compound  space group  system  functional  remark  volume [Å³ per atom]  expt.
TiIn  Pm-3m  -  MACE-MPA-0 (machine-learned potential)  -  19.5  -
FeTaSi  Pnma  -  PBE  -  13.4  -
PtRu3  Imm2  +0.75% (001) biaxial strain  PET-OMAD-S (machine-learned potential)  -  13.8  -
Sn2Zn3Ag3  Pmm2  -  r2SCAN  -  18.7  -
Al2Ni9Pd  P4/mmm  -1% (001) biaxial strain  PBE  -  11.5  -
CuAl  C2/m  -  PET-MAD-S 1.6 (machine-learned potential)  doubtful: it relaxed to a cell whose proportions differ from the given one's by over 8%  13.1  -
In3Li5O4  Pm  -  PBE  -  15.5  -
Cu2Ni  Immm  -  EAM (force field)  -  11.5  -
LuPtBi  P42/mmc  -  PBEsol  -  24.6  -
CuNiCo  I4mm  -1% axial strain in the [110] direction  PBEsol  -  10.7  -
alpha-GeTe  R3m  +0.8% (11-20) biaxial strain  PBEsol  -  26.6  unstrained GeTe (Fm-3m): volume = 27.27 Å³/atom (diffraction)
Mg3Zn5S8  Pm  +2% biaxial strain in the (100) plane  PET-OMAD-S (machine-learned potential)  -  20.9  -
Ga2Ni6Tb3  Im-3m  -  PBE  -  16.0  -
Ti2CaBaO6  P4/mmm  +0.5% (001) biaxial strain  rigid-ion Morse (force field)  -  12.2  -
cubic diamond (C)  -  +1% (110) biaxial strain  AIREBO (force field)  -  5.7  unstrained C (Fd-3m): volume = 5.67 Å³/atom (323 K, diffraction)
Ba2TiNbSe6  P-3m1  -  PBE  -  27.3  -